According to r²SCAN, AlN (aluminum nitride) (No. 216) has a modulus of rigidity (Hill average) of 132.2 GPa, a Young's modulus (Voigt–Reuss–Hill average) of 327.9 GPa, a C11 of 307.8 GPa, a C12 of 161.6 GPa, a C44 of 196.5 GPa and a ν_VRH of 0.240. In experiments on AlN (P63mc), the shear modulus is 130 GPa (polycrystal, ultrasonic) and the Poisson's ratio is 0.25 (ceramic, 298 K). In experiments on AlN (phase not stated), the Young's modulus is 310 GPa (ceramic, liquid-phase sintered).
According to PET-MAD-S 1.6 (machine-learned potential), Pd4SiGe3 (No. 6) has a modulus of rigidity (Hill average) of 51.55 GPa, a Young's modulus (Voigt–Reuss–Hill average) of 136.0 GPa, a highest zone-center phonon frequency of the computed cell of 323.0 cm⁻¹, a formation energy referenced to the Pnma phases of PdSi and PdGe of 6.112 meV atom⁻¹, a ν_VRH of 0.319 and a longitudinal wave velocity of the polycrystalline aggregate of 4.702 km s⁻¹.
According to PET-OMat-S+D3(BJ) (machine-learned potential), Bi4Sb4S6TeSe5 (No. 6) has a modulus of rigidity (Hill average) of 17.05 GPa, a Young's modulus (Voigt–Reuss–Hill average) of 43.53 GPa, a highest zone-center phonon frequency of the computed cell of 250.6 cm⁻¹, a formation energy referenced to the Cm phases of Bi2Sb2S3Se3 and Bi2Sb2S3Te3 of 7.244 meV atom⁻¹ and a ν_VRH of 0.276.
At the SevenNet-l3i5 (machine-learned potential) level, Y2NiPtSb2 (No. 115) shows a modulus of rigidity (Hill average) of 34.97 GPa, a Young's modulus (Voigt–Reuss–Hill average) of 93.60 GPa, a formation energy referenced to the F-43m phases of YNiSb and YPtSb of -2.879 meV atom⁻¹, a ν_VRH of 0.338, a longitudinal wave velocity of the polycrystalline aggregate of 4.184 km s⁻¹ and a polycrystalline shear wave velocity of 2.069 km s⁻¹.
According to MACE-MPA-0+D3(BJ) (machine-learned potential), WMoTe4 (No. 8) has a modulus of rigidity (Hill average) of 21.45 GPa, a Young's modulus (Voigt–Reuss–Hill average) of 54.36 GPa and a ν_VRH of 0.267.
According to GGA-PBEsol, In3PSb2 (No. 44) has a modulus of rigidity (Hill average) of 24.10 GPa, a Young's modulus (Voigt–Reuss–Hill average) of 62.34 GPa, a ν_VRH of 0.293, a theoretical Vickers hardness (H_v, empirical model) of 3.639 GPa, a longitudinal wave velocity of the polycrystalline aggregate of 3.861 km s⁻¹ and a polycrystalline shear wave velocity of 2.087 km s⁻¹.
According to MACE-MPA-0 (machine-learned potential), HfTi4N5 (No. 87) has a modulus of rigidity (Hill average) of 147.9 GPa, a Young's modulus (Voigt–Reuss–Hill average) of 371.8 GPa, a C11 of 484.8 GPa, a C12 of 146.6 GPa, a C13 of 123.8 GPa and a C33 of 535.6 GPa. As measured, Ti0.8Hf0.2N (alloy, Fm-3m) has a Young's modulus of 447 GPa (film, Berkovich nanoindentation).
At the MACE-MPA-0 (machine-learned potential) level, BaSr3O2I4 (No. 8) shows a modulus of rigidity (Hill average) of 7.92 GPa, a Young's modulus (Voigt–Reuss–Hill average) of 21.48 GPa, a highest zone-center phonon frequency of the computed cell of 417.9 cm⁻¹, a formation energy referenced to the Ibam phases of Sr2OI2 and Ba2OI2 of 4.400 meV atom⁻¹, a ν_VRH of 0.356 and a longitudinal wave velocity of the polycrystalline aggregate of 2.777 km s⁻¹.
According to PET-OMat-S+D3(BJ) (machine-learned potential), Bi6Sb2SeSTe10 (P1) has a modulus of rigidity (Hill average) of 17.39 GPa, a Young's modulus (Voigt–Reuss–Hill average) of 44.61 GPa, a highest zone-center phonon frequency of the computed cell of 203.2 cm⁻¹ and a formation energy referenced to the Cm phases of Bi3SbSeTe5 and Bi3SbSTe5 of -0.032 meV atom⁻¹.
At the PET-MAD-S 1.6 (machine-learned potential) level, LiCd5Ag6Sn4 (No. 42) (remark: doubtful: it relaxed to a cell whose proportions differ from the given one's by over 8%) shows a modulus of rigidity (Hill average) of 13.95 GPa, a Young's modulus (Voigt–Reuss–Hill average) of 38.86 GPa and a highest zone-center phonon frequency of the computed cell of 271.9 cm⁻¹.
At the rigid-ion Morse (force field) level, CoNiTi2O6 (No. 146) (remark: not the ground state) shows a modulus of rigidity (Hill average) of 77.44 GPa, a Young's modulus (Voigt–Reuss–Hill average) of 201.0 GPa, a highest zone-center phonon frequency of the computed cell of 795.8 cm⁻¹, a formation energy referenced to the R-3 phases of CoTiO3 and NiTiO3 of 0.346 meV atom⁻¹, a ν_VRH of 0.297 and a longitudinal wave velocity of the polycrystalline aggregate of 7.409 km s⁻¹.
According to SevenNet-l3i5 (machine-learned potential), V2SbTeS (No. 11) has a modulus of rigidity (Hill average) of 28.32 GPa and a Young's modulus (Voigt–Reuss–Hill average) of 71.15 GPa.